DFT results

(010)-oriented orthorhombic HfTiSi$_{4}$ surface [Amm2, No. 38], 7.2 Å thin film / PET-OMat-S (machine-learned potential) / surface energy σ 1.8 J/m²
α-ZrSi / PET-OMAD-S (machine-learned potential) / average volume per atom 17 A^3/atom; vs experiment: volume 17.41 Å³/atom (diffraction)
MgMn4O6 [P-1], Ru substituting for Mn (site 1 of 2), 1 in 12 / DFT-HSE06 / calculated largest spacing between adjacent energy levels near the Fermi level 1.447 eV / calculated HOMO-LUMO gap 1.447 eV / total spin magnetic moment of the cell 1 μB / maximum spin magnetic moment on a single atom 3.960 μB
tetragonal MnZnS$_{2}$ [P4/mmm, No. 123], Cu incorporated on the Mn sublattice, 1 out of 8 / DFT-PBEsol / substitutional energy 0.3 eV
monoclinic Mg$_{2}$SiGeO$_{6}$ [Cm, No. 8] / rigid-ion Morse (force field) / average volume per atom 11 A^3/atom
tetragonal YRu$_{2}$Si$_{2}$ [I4/mmm, No. 139], neutral Y antisite on the Ru site, 25-atom supercell, elemental reference states / DFT-PBEsol / defect formation energy 3.1 eV
trigonal Sn$_{3}$S$_{5}$Se [P3m1, No. 156], Bi incorporated on the S sublattice (site 2 of 5), 1 out of 20 / PBE+D3(BJ) / substitutional energy 1.8 eV
(0001)-oriented rh-In$_{2}$O$_{3}$ surface, 4.9 Å thin film / PBE+D3(BJ) (remark: doubtful: it includes the strain energy of another functional's geometry) / surface energy σ 1.4 J/m²